crystal & symmetry & case & experimental value & method & remark & highest phonon wavenumber at q = 0 (without LO–TO splitting) [1/cm] \\
\hline
CaZn4Se4Te & Imm2 & - & - & DFT-PBEsol & without LO-TO splitting & 273 \\
RbMgAs & P4/nmm & - & - & DFT-PBEsol & without LO-TO splitting & 288 \\
KCo$_2$P$_2$ & I4/mmm & - & - & SevenNet-l3i5 (machine-learned potential) & without LO-TO splitting & 385 \\
SbGa$_3$N$_2$As$_2$ & P3m1 & - & - & DFT-PBEsol & without LO-TO splitting & 656 \\
BiAs3S2Te4 & R3m & - & - & r2SCAN+D3(BJ) & without LO-TO splitting & 246 \\
SrMnGe & P4/nmm & - & - & SevenNet-0 (machine-learned potential) & without LO-TO splitting & 251 \\
LiCu$_3$TiTe$_4$ & P-43m & - & - & HSEsol+SOC & without LO-TO splitting & 317 \\
Ta$_5$Pd$_2$ & I4/mmm & +1.6% (001) biaxial strain & - & MACE-MPA-0 (machine-learned potential) & without LO-TO splitting & 150 \\
TiMo$_2$AlC$_2$ & P6$_3$/mmc & - & highest zone-centre phonon 704.2 cm⁻¹ (powder, Raman) & DFT-PBEsol & without LO-TO splitting & 727 \\
Si5C2Ge3 & R3m & at 4 GPa & - & DFT-PBEsol & without LO-TO splitting & 731 \\
InVO$_2$ & R-3m & [0001], [1-100] shear strain component = +3% & - & PET-OMat-S (machine-learned potential) & without LO-TO splitting & 523 \\
Al2S3 & I41md & - & - & DFT-PBEsol & without LO-TO splitting & 534 \\
Zr2AgZn & Pmm2 & - & - & PET-MAD-S 1.6 (machine-learned potential) & without LO-TO splitting & 199 \\
wurtzite CdTe & P63mc & - & CdTe (F-43m): highest zone-centre phonon 141 cm⁻¹ (Raman scattering) & WC & without LO-TO splitting & 145 \\
Li2CdSiSe2Te2 & Fmm2 & - & - & DFT (r2SCAN) & without LO-TO splitting & 405 \\
ZnScZr$_2$ & P4mm & - & - & DFT-PBEsol & without LO-TO splitting & 196 \\